First-principles data

Q: What does TPSS give for TiVSi4 (Amm2, #38) (in the TiNbSi4 lattice)?
A: The mean density of states in a window of roughly ±0.2 eV centred on EF is 0.559 states/eV per atom.

Task: estimate the PBE result for Al3In (Pm-3m) (+1.5% biaxial strain in the (111) plane).
Answer: mean density of states in a window of roughly ±0.2 eV centred on EF 0.466 states/eV per atom and mean in-plane stress σ∥ (positive = tensile) 0.866 GPa

Q: What does PBE+rVV10L give for LuCuSn (P63mc, #186)?
A: The mean density of states in a window of roughly ±0.2 eV centred on EF is 0.154 states/eV per atom.

Task: estimate the PBEsol result for ZrNbF6 (Fm-3m, #225) (biaxial ε∥ = +1.5%, (001) plane).
Answer: mean density of states in a window of roughly ±0.2 eV centred on EF 1.027 states/eV per atom, strain energy Es 6.028 meV/atom and mean in-plane stress σ∥ (positive = tensile) 3.889 GPa

Q: What does PBE give for an atomically thin sheet of ZrSnSe3Te (in the ZrTiSe3Te lattice)?
A: The mean density of states in a window of roughly ±0.2 eV centred on EF is 0.202 states/eV per atom.

Q: What does r2SCAN give for Nb3Co3Ge2Si (P-62m, #189)?
A: The mean density of states in a window of roughly ±0.2 eV centred on EF is 0.639 states/eV per atom, the spin polarisation of the electronic states near the Fermi level is 13.64 % and the largest on-site spin moment is 0.718 Bohr magnetons.

Q: What does PBEsol give for Ti2CO (R-3m, #166) (biaxial ε∥ = -2%, (11-20) plane)?
A: The mean density of states in a window of roughly ±0.2 eV centred on EF is 0.392 states/eV per atom, the strain energy Es is 12.93 meV/atom and the mean in-plane stress σ∥ (positive = tensile) is -10.59 GPa.

Q: What does r2SCAN give for Co3PdGeSi3 (R3, #146) (uniaxial strain ∥ [0001]: -3.6%)?
A: The mean density of states in a window of roughly ±0.2 eV centred on EF is 0.411 states/eV per atom.

Task: estimate the PBE result for elemental iron (Fm-3m, #225) (biaxial ε∥ = +1.6%, (001) plane) (remark: doubtful).
Answer: mean density of states in a window of roughly ±0.2 eV centred on EF 1.775 states/eV per atom, Fermi velocity averaged over the Fermi surface 3.458 10⁵ m/s, strain energy Es 7.196 meV/atom and mean in-plane stress σ∥ (positive = tensile) 6.615 GPa

Q: What does PBEsol give for L12 FePd3?
A: The mean density of states in a window of roughly ±0.2 eV centred on EF is 0.869 states/eV per atom, the Fermi velocity averaged over the Fermi surface is 2.797 10⁵ m/s, the spin polarisation of the electronic states near the Fermi level is -48.54 % and the largest on-site spin moment is 3.206 Bohr magnetons.
When FePd3 (Pm-3m) is measured, the ordered moment is 3 μB (for Fe, neutron diffraction).

Q: What does PBEsol give for ordered Nb3In0.5Ga0.5 (Pm-3, #200) (in the Nb6InSn lattice)?
A: The mean density of states in a window of roughly ±0.2 eV centred on EF is 1.527 states/eV per atom.

Q: What does LDA give for rocksalt tantalum(IV) carbide?
A: The mean density of states in a window of roughly ±0.2 eV centred on EF is 0.317 states/eV per atom, the Fermi velocity averaged over the Fermi surface is 9.516 10⁵ m/s, the intraband plasma frequency ωp (isotropic average) is 8.245 eV and the direction-averaged ρλ is 6.964 10⁻¹⁶ Ω m².
Experimentally, TaC (Fm-3m) has a plasma energy of 7.9 eV (fit to optical phase data).